Computed values

| Compound | Symmetry | System | expt. | Functional | Remark | Result |
|---|---|---|---|---|---|---|
| HgIn2Se2 | R-3m | - | - | MN15 | - | calculated lowest direct band-gap energy E_dir 2.638 eV |
| Ge2SiSn3 | I-4m2, No. 119 | - | - | HISS | - | calculated lowest direct band-gap energy E_dir 0.829 eV; mh* (harmonic average over directions) 0.081 mₑ |
| SnGeSe2 | Cm | - | - | r2SCAN | - | calculated lowest direct band-gap energy E_dir 0.317 eV |
| RbCdInBr6 | P312 | - | - | PBEsol+D3(BJ) | doubtful: it relaxed to a cell whose proportions differ from the given one's by over 8% | calculated lowest direct band-gap energy E_dir 2.673 eV |
| B3N2P | I-4m2, No. 119 | uniaxially strained by -2.4% along [110] | - | PBEsol | - | calculated lowest direct band-gap energy E_dir 1.346 eV |
| B1 PbSe | - | - | smallest direct gap = 0.29 eV (rocksalt, 300 K, direct) | PBEsol | - | calculated lowest direct band-gap energy E_dir 0.165 eV |
| AlBa2NbO6 | Fm-3m, No. 225 | - | - | HSE06 | - | calculated lowest direct band-gap energy E_dir 4.462 eV |
| BaO2 | Immm, No. 71 | - | - | HSE06 | - | calculated lowest direct band-gap energy E_dir 4.002 eV |
| 3C-AlN | - | - | AlN (F-43m): smallest direct gap = 5.93 eV (film, spectroscopic ellipsometry) | evGW@r2SCAN | - | calculated lowest direct band-gap energy E_dir 6.775 eV |
| AlAs2In5P4 | P3m1, No. 156 | (0001) plane strained biaxially by +0.8% | - | DD-RSH-CAM | - | calculated lowest direct band-gap energy E_dir 1.228 eV |
| BMg3N3 | P63/mmc, No. 194 | (0001) plane strained biaxially by -3% | - | GLLB-SC | - | calculated lowest direct band-gap energy E_dir 3.815 eV |
| RbNaMgO2 | C2/c | +3% biaxial strain in the (001) plane | - | LDA | - | calculated lowest direct band-gap energy E_dir 2.425 eV |
| S5SeSn3 | P3m1, No. 156 | (0001) plane strained biaxially by +1.5% | - | GW (G0W0@HSE06) | - | calculated lowest direct band-gap energy E_dir 2.341 eV |
| Ba2H2Se | I4/mmm, No. 139 | (100) plane strained biaxially by +0.5% | - | HISS | - | calculated lowest direct band-gap energy E_dir 3.254 eV; E_strained − E_unstrained 0.333 meV atom⁻¹; mean in-plane stress (negative in compression) 0.440 GPa |
| GeO6SrTe | P312, No. 149 | same cell size and shape as SrSnTeO6 | - | r2SCAN | - | calculated lowest direct band-gap energy E_dir 3.124 eV |
| BaCdOSe | P63mc, No. 186 | - | - | DD-RSH-CAM | - | calculated lowest direct band-gap energy E_dir 3.151 eV |